DFT (PBEsol) gives CsCl-type cesium bromide (space group #221) (at 4 GPa) (remark: without LO-TO splitting) a highest Γ-point phonon frequency of 105 cm⁻¹. In experiments on CsBr (Pm-3m) at ambient pressure, the highest zone-centre phonon is 76.39 cm⁻¹ (measured phonon dispersion).
DFT-LDA predicts that LaRu3B2 (space group P6/mmm) has a volume of 13.0 Å³ per atom. Experiment gives LaRu3B2 (P6/mmm) a volume of 13.63 Å³/atom (diffraction).
DFT (PBEsol) predicts that Cu2RhAg (space group P3m1) has an elastic stiffness coefficient c$_{13}$ of 112.2 GPa, an elastic stiffness coefficient c$_{33}$ of 277.5 GPa, an elastic stiffness coefficient c$_{44}$ of 44.00 GPa, a free-carrier plasma energy averaged over all directions of 6.324 eV, a bare in-plane plasma frequency ω$_p$,ab of 6.882 eV and a c-axis Drude plasma frequency of 5.025 eV.
TPSS gives D022 TaAl3 (space group I4/mmm) a computed VBM–CBM gap of 0.00 eV. In the lab, it shows a band gap of 0 eV (metallic, no gap).